DFT results

Formula, Symmetry, Case, lab value, Method, Remark, Result
PtBi2, I4/mmm, -, "PtBi2 (cubic beta phase, Pa-3): Debye temperature = 199 K (single crystal, calorimetric, relaxation calorimetry)", PBE, -, ΘD (elastic) 118.6 K
Zn₂CdS₂Se, P3m1, "(112̄0) slab, 5.9 Å thick", -, PBE+D3(BJ), -, conduction band minimum below the vacuum level 3.86 eV
Si₃CGe₂, Cm, "B replacing Si (site 2 of 6), 1-in-18 replacement", -, r2SCAN+D3(BJ)-ATM, -, ΔE_sub 0.47 eV
HfGeSi₄N₈, I4̄, -, -, GFN1-xTB (tight binding), -, cell volume per atom 11.3 Å³ per atom
Al₄YN₅, C2/m, -, -, PBEsol, -, cell volume per atom 9.7 Å³ per atom
anatase-type ZrO₂, -, -, "ZrO2 (monoclinic, P21/c): smallest direct gap = 5.3 eV (electron energy loss spectroscopy)", PBE, -, computed smallest direct gap 3.989 eV
NiMnP, P6̄2m, "S replacing P (next to 6 Mn and 3 Ni), 1-in-9 replacement", -, PET-OMat-S (machine-learned potential), -, ΔE_sub 1.00 eV
Cd4SnSiO8, F-43m, -, -, SevenNet-0 (machine-learned potential), -, incompressibility 125 GPa
Ni₂PtFe₃, C2/m, -, -, PBEsol, -, shortest interatomic contact 2.470 angstrom
CuCo, P6̄m2, -, -, PBEsol, -, elastic stiffness coefficient c12 182.0 GPa; elastic stiffness coefficient c13 104.3 GPa; elastic stiffness coefficient c33 332.1 GPa; elastic stiffness coefficient c44 53.40 GPa; maximum spin magnetic moment on a single atom 1.592 μ_B
wurtzite SnC, P63mc, "(11-20) surface, 7.1 Å film, hydrogen-capped", -, PBEsol, -, conduction band minimum below the vacuum level 2.09 eV
Zn₂Co₃O₈, P6₃mc, "neutral missing Co atom, supercell of 26 atoms", -, r2SCAN, -, mean outward displacement of first-shell atoms from the defect site 0.164 angstrom; largest host-atom relaxation distance 0.278 angstrom
CrHf₂N₃, P3̄m1, -, -, PET-OMat-S (machine-learned potential), -, elastic stiffness coefficient c44 167.6 GPa; Poisson's ratio (Voigt–Reuss–Hill average) 0.257
PdPtSi2, Pmn21, "(100) surface, 5.4 Å film", -, PBE, -, surface formation energy 1.35 J m-2
Al₅NbTi₂, Pmm2, "neutral Nb on the Al site (site 2 of 5), supercell of 32 atoms", -, BLYP, -, density of states within about 0.4 eV of the Fermi energy 0.575 states/eV per atom
B1 KF, -, "(110) slab, 16.9 Å thick", -, PBEsol, -, ⟨dNN⟩ 2.598 angstrom; z_max − z_min of the slab's atomic positions 14.84 angstrom; shortest interatomic contact 2.544 angstrom
SbOBr3, C2/m, -, -, rev-vdW-DF2, "doubtful: the average over energy may be far from the value at the Fermi level itself, and can even change the other way", density of states within about 0.4 eV of the Fermi energy 0.422 states/eV per atom
FeCl₃, -, sheet, -, PBEsol, not the ground state, ionization energy 7.17 eV
TaMo3, Fm-3m, -, -, PBEsol, -, density of states within about 0.4 eV of the Fermi energy 0.499 states/eV per atom; polarization-averaged intraband plasma energy 7.442 eV; (ρλ)_avg over directions 7.383 10⁻¹⁶ Ω m²; ΔE_mix vs. Im3̄m Mo and Im3̄m Ta -116.0 meV/atom
AgCuCs₆O₂, P6̄m2, -, -, MACE-MPA-0 (machine-learned potential), -, cell volume per atom 40.3 Å³ per atom
Hf2GaSb3, P-4m2, "Ge substituting for Ga, 1 in 4", -, r2SCAN, -, density of states within about 0.4 eV of the Fermi energy 0.339 states/eV per atom
Cd₄ZnMgTe₆, Cm, -, -, PBEsol, -, effective mass of electrons 0.08 mₑ
Ge2Si, C2/c, "(001) surface, 6.5 Å film, hydrogen-capped", -, r2SCAN, -, conduction band minimum below the vacuum level 3.39 eV
SnGeSi₂O₈, P1, -, -, PBE, doubtful, hole eff. mass (directional harmonic avg.) 6.382 mₑ
h-ScN, -, -, ScN (Fm-3m): volume = 11.39 Å³/atom (diffraction), PBEsol, -, cell volume per atom 13.1 Å³ per atom
zinc-blende HgTe, -, "(110) slab, 11.8 Å thick", -, Stillinger-Weber (force field), -, surface formation energy 0.42 J m-2
ScInN2, P4/mmm, "(110) surface, 6.8 Å film", -, r2SCAN+rVV10, -, conduction band minimum below the vacuum level 3.73 eV
Cd3ZnTe2Se2, Cmm2, -, -, PET-OMAD-S (machine-learned potential), -, cell volume per atom 29.5 Å³ per atom
Li4Mg4AsP3, P-43m, -, -, PBEsol, -, ρ 2.235 g/cm³; ⟨dNN⟩ 2.597 angstrom; cell parameter a 6.014 angstrom; average bond length from P to its 8 closest atoms 2.597 angstrom; average bond length from As to its 8 closest atoms 2.627 angstrom
orthorhombic NiTiSi, Pnma, "Ge replacing Si, 1-in-8 replacement", -, MACE-MPA-0 (machine-learned potential), -, ΔE_sub 0.50 eV
Al₂Ga₃In₃As₈, P3m1, -, -, PBE, -, computed highest occupied to lowest unoccupied eigenvalue gap 0.000 eV
GeSi₂N₄, P2₁/m, "(010) slab, 4.4 Å thick", -, WC, -, conduction band minimum below the vacuum level 5.15 eV